Calculated properties

When a neutral nitrogen monovacancy (site 4 of 5) in In2Al3N5 (space group #160) (cell size N_atoms = 40) is calculated with HISS, the calculated gap between filled and empty levels is 0.000 eV and the largest spin moment on one atom is 0.032 μB. We ran r2SCAN on CaPdCuGa2(100) (space group #119) (thickness t = 8.5 Å) (remark: doubtful) and found that its density of states within about 0.2 eV of the Fermi level is 0.433 states/eV per atom. We ran r2SCAN on a thin (110)-oriented layer of MgTi2Mo (around 9 Å in thickness, indices relative to the ordered structure's axes, outermost Mg exchanged for Ag) and found that its work function is 4.2 eV. When YAgCu(110) (space group #107) (thickness t = 10.0 Å) is calculated with r2SCAN, the work function is 3.5 eV. When Cu8Zn2GaGe (space group #2) is calculated with MACE-MPA-0 (machine-learned potential), the formation energy is 0.0 eV per atom. We ran PBEsol on BiNbO4(010) (space group #15) (thickness t = 16.8 Å) and found that its electron affinity is 4.9 eV. We ran PBEsol on a neutral magnesium-on-silicon antisite defect (site 1 of 2) in MgSiO3 (space group #44) (30 atoms per supercell, pure elements as reference) and found that its formation energy is 5.4 eV. We ran r2SCAN on Ni2Al (space group #62) and found that its bulk modulus is 191 GPa. We ran HSE06 on the (010) surface of In3Al2NP4 (space group Cm) (5.9 Å film) and found that its calculated smallest direct gap is 1.669 eV. We ran r2SCAN+rVV10 on HfTiMo2N4(010) (space group #12) (thickness t = 4.3 Å) and found that its surface energy is 2.9 J/m². We ran r2SCAN on a lead-on-silicon substitution (site 3 of 3) in Mg9Si5 (space group #176) (1 of 10 replaced) and found that its density of states within about 0.4 eV of the Fermi level is 0.092 states/eV per atom. We ran PBEsol on Al2BP2As (space group #119) and found that its lowest optical phonon at the zone centre (negative if imaginary) is 91.42 cm⁻¹. We ran HSEsol on Ba2CaUO6(010) (space group #14) (thickness t = 12.2 Å) and found that its electron affinity is 2.2 eV. We ran PBEsol on Zr2TiGe2(101) (space group #127) (thickness t = 11.6 Å) and found that its density of states within about 0.2 eV of the Fermi level is 1.015 states/eV per atom. We ran HSE06 on a neutral indium monovacancy (site 2 of 2) in In2Al2P3As (space group #156) (cell size N_atoms = 32) (remark: doubtful: the moment doesn't fit the electron count, so bands are partly filled on this k-mesh) and found that its calculated widest gap near the Fermi level is 1.241 eV, its calculated gap between filled and empty levels is 0.000 eV, its net spin moment of the cell is 1.5 μB and its largest spin moment on one atom is 0.338 μB. We ran HSE06 on Li3NbO4 (space group Pmn21) and found that its volume is 11 Å³ per atom. In experiments on Li3NbO4 (C2/m), the volume is 9.48 Å³/atom (300 K, diffraction). We ran BEEF-vdW on a strontium-on-cadmium substitution in chalcopyrite CdSiAs2 (1 of 8 replaced) (remark: doubtful: it includes the strain energy of another functional's geometry) and found that its substitution energy is -0.8 eV. We ran r2SCAN+rVV10 on CaSc4Zn5 (space group P4/mmm) and found that its density of states within about 0.2 eV of the Fermi level is 0.693 states/eV per atom. We ran HISS on Y3Ta6ON11 (space group #8) (large pair separation) and found that its density of states within about 0.4 eV of the Fermi level is 0.160 states/eV per atom. We ran HSE06 on CaPd4Ge2(001) (space group #136) (thickness t = 5.8 Å) (remark: doubtful: it includes the strain energy of another functional's geometry) and found that its surface energy is 1.2 J/m². When the (110) surface of LiCu2Si (space group Fm-3m) (4.0 Å film) is calculated with PBEsol, the calculated band gap is 0.0 eV. When a thin (10-10)-oriented layer of YbAuSb (approximately 8 Å thick, with Cu on the outermost Au sites) is calculated with PBEsol (remark: doubtful), the calculated band gap is 0.0 eV. We ran rMS-RPBEl on Ta4Nb(001) (space group #87) (thickness t = 11.5 Å) and found that its work function is 3.5 eV. We ran MACE-MPA-0 (machine-learned potential) on ScHfRuCo(110) (space group #99) (thickness t = 6.7 Å) and found that its surface energy is 1.9 J/m². We ran r2SCAN on a strontium-on-yttrium substitution (site 1 of 2) in Y6PAs5 (space group #12) (1 of 18 replaced) and found that its substitution energy is 1.7 eV. When SrIrGe2 (space group #15) is calculated with PBEsol, the density of states within about 0.4 eV of the Fermi level is 0.475 states/eV per atom. When Cs2ZrCl4Br2(110) (space group #12) (thickness t = 12.7 Å) is calculated with r2SCAN, the calculated band gap is 3.6 eV. When Ga2Al5GeSb8 (space group #5) (large pair separation) is calculated with LDA (remark: doubtful: it includes the strain energy of another functional's geometry), the interaction energy of the pair (negative for attraction) is -0.058 eV. When Ba3Ag2Sn2(001) (space group #12) (thickness t = 7.8 Å) is calculated with LDA, the density of states within about 0.2 eV of the Fermi level is 1.093 states/eV per atom. We ran PET-OMAD-S (machine-learned potential) on ZrTiSi (space group #129) (remark: without LO-TO splitting) and found that its highest zone-center phonon is 338 cm⁻¹. We ran PBEsol on Zn4STeSe2 (space group #6) and found that its formation energy is -0.6 eV per atom. We ran PBEsol on Ti4AlCNO (space group #44) and found that its formation energy is -1.6 eV per atom.